Calculated properties

Calculations on Cs2HfBr5I (I4mm) with DFT (PBEsol) (remark: doubtful) yield an electron effective mass m* of 1.28 m_e.
With optB86b-vdW, we obtain for Ba₃Nb₂TiO₉ (#164) a density of states within about 0.4 eV of the Fermi energy of 0.239 states/eV per atom.
Calculations on Pt₃Te₂ (#155) with HSE06 hybrid DFT (remark: doubtful: it includes the strain energy of another functional's geometry) yield an enthalpy of formation of -0.41 eV/atom.
With DFT (PBEsol), we obtain for TaGaF₃ (#221) (remark: doubtful: a missing or small moment may come from starting with too little spin, or none) a density of states within about 0.4 eV of the Fermi energy of 1.006 states/eV per atom.
With rVV10, we obtain for GeBr4 (I-42m) (at 6 GPa) (remark: doubtful) a harmonic average of the effective mass of holes over crystal directions of 0.549 m_e.
With MACE-MPA-0 (machine-learned potential), we obtain for Cu2Co2Al7 (C2/m) (remark: without LO-TO splitting) a highest Γ-point phonon frequency of 407 cm-1.
With OFR2, we obtain for Ce₂CN₂O₂ (#164) (at the lattice parameters of Sm₂CN₂O₂) a density of states within about 0.2 eV of the Fermi energy of 0.712 states/eV per atom, a spin polarization P close to the Fermi level of 98.84 % and a maximum atom-resolved spin moment of 0.867 Bohr magnetons.
Calculations on LaMn₂GeSi (#107) (+0.5% isotropic strain within the (001) plane) with PBEsol+DMFT yield a largest lasting magnetic moment of any d shell in the paramagnetic regime of 2.166 Bohr magnetons and an instantaneous d-shell moment (maximum over sites) of 2.769 Bohr magnetons.
With r2SCAN meta-GGA, we obtain for Sc₂TeN (#123) a mean atomic volume of 19.1 Å³/atom.
With PET-OMAD-S (machine-learned potential), we obtain for ordered W₀.₇₅Mo₀.₂₅N (#43) a speed of sound (shear waves, polycrystal) of 2.823 km s⁻¹ and a θ_D from elastic constants of 438.0 K.
With DFT (PBEsol), we obtain for V₄Pd (#69) (at a pressure of 8 GPa) a mean atomic volume of 12.8 Å³/atom.
With HSE03, we obtain for 9R Li (R-3m) a mean atomic volume of 20.5 Å³/atom. As measured, it has a volume of 21.06 Å³/atom (20 K, diffraction).
With N12, we obtain for BaMgAgGa (#160) (uniaxial [0001] strain of +3.6%) (remark: doubtful) a strain energy E_s of 4.465 meV per atom.
Calculations on Ti₃GaN₂ (#194) (at a pressure of 10 GPa) with HSE06 hybrid DFT yield a density of states within about 0.4 eV of the Fermi energy of 0.367 states/eV per atom.
Calculations on Nb4Mo2Si3Ge (Immm) with r2SCAN meta-GGA yield a mean atomic volume of 15.5 Å³/atom.
With vdW-DF3-opt1, we obtain for Li₃CuI₄ (#38) a harmonic average of the effective mass of holes over crystal directions of 1.030 m_e.
With CHGNet 0.3.0+D3(BJ) (machine-learned potential), we obtain for MgHgZn₂Te₄ (#38) (+2% isotropic strain within the (010) plane) a mean atomic volume of 31.1 Å³/atom.
Calculations on MnFe₄Al₃ (#123) with HSE06 hybrid DFT (remark: doubtful: it relaxed to a cell whose proportions differ from the given one's by over 8%; without LO-TO splitting) yield a highest Γ-point phonon frequency of 336 cm-1.
With r2SCAN meta-GGA, we obtain for Mg₃Hg₂SeTe₄ (#160) (-1% isotropic strain within the (0001) plane) an electron effective mass m* of 0.09 m_e.
With PBEsol+U, we obtain for CrGaF₆ (#143) a maximum atom-resolved spin moment of 2.944 Bohr magnetons.
With PET-OMat-S (machine-learned potential), we obtain for CsRbV₂N₄ (#216) (-3.6% isotropic strain within the (001) plane) a strain energy E_s of 15.99 meV per atom and a mean biaxial stress (tension positive) of -3.885 GPa.
With DFT (PBEsol), we obtain for AgHSe (#9) an electron effective mass m* of 0.16 m_e.
Calculations on ordered InP₀.₂Sb₀.₈ (#65) with DFT (PBEsol) yield a density of states within about 0.2 eV of the Fermi energy of 0.476 states/eV per atom.
With r2SCAN+SOC, we obtain for TlCu3Se2 (C2/m) (remark: doubtful: it includes the strain energy of another functional's geometry) an enthalpy of formation of -0.22 eV/atom.